In experiments on unstrained Bi4Te3 (R-3m), the volume is 34.22 Å³/atom (diffraction). With SevenNet-0+D3(BJ) (machine-learned potential), we obtain for pilsenite (Bi4Te3) (biaxially strained by +1.5% in the (0001) plane) a volume of 34 Å³ per atom. With DFT (PBEsol), we obtain for Mg3Zn5O8 [Cm] a volume of 12 Å³ per atom. Calculations on ZnSiN2 [R3m] with DFT (PBEsol) yield a hole mass (harmonic mean over directions) of 0.578 m_e. With DFT (PBEsol), we obtain for cubic BaTiO3 [Pm-3m] (remark: doubtful) a hole mass (harmonic mean over directions) of 1.099 m_e.